Computed values

## ordered AlP0.25As0.75 (Pmm2)
WC results
effective mass of electrons: 0.30 mₑ

## HgZn2SeTe2 (I-4m2)
PBEsol+D3(BJ) results
effective mass of electrons: 0.04 mₑ

## Ta4BC (P4/mcc)
MS2 results
remark: doubtful: it includes the strain energy of another functional's geometry
enthalpy of formation: -0.33 eV atom⁻¹

## MoCd6 (Fm-3m)
MACE-MPA-0 (machine-learned potential) results
min. optical phonon freq. at Γ (imag. as negative): 43.92 cm⁻¹

## PtIn2 (Fm-3m), 1 GPa
GGA-PBEsol results
remark: without LO-TO splitting
ω_max(Γ): 143 cm⁻¹

## ZrAsBr, sheet, ΔL/L0 = +2.4% along the in-plane direction orthogonal to a shortest lattice vector, other dimensions clamped
PW91 results
remark: doubtful
electron affinity: 3.60 eV

## HfSiC2 (P6_3mc), P3m1 ordering, 50% unlike pairs
GGA-PBEsol results
volume: 12.9 Å³ per atom

## ZnSiN2 (R-3m), +3.6% shear deformation between [0001] and [11-20]
GGA-PBEsol results
harmonic mean of the directional hole effective masses: 0.654 mₑ
strain energy: 2.242 meV atom⁻¹
τ: 2.303 GPa

## CoAl3 (P4/mmm), -1.2% uniaxial strain along [100]
RPBE results
average DOS within approximately ±0.2 eV of the Fermi level: 0.451 states/eV per atom
mean Fermi speed: 5.760 10⁵ m/s
strain energy: 1.003 meV atom⁻¹
σ_uniaxial (tensile > 0): -2.183 GPa

## LaFeO3 (R-3c), R-3c before relaxation
GGA-PBEsol results
enthalpy of formation: -2.50 eV atom⁻¹
experiment: LaFeO3 (Pnma): formation enthalpy -1351 kJ/mol (compiled experimental thermochemistry)

## PdCo3GeSi3 (R3)
PET-OMat-S (machine-learned potential) results
enthalpy of formation: -0.41 eV atom⁻¹

## MgAgZn2 (Fm-3m), 12 GPa
PW91 results
average DOS within approximately ±0.2 eV of the Fermi level: 0.205 states/eV per atom
mean Fermi speed: 13.09 10⁵ m/s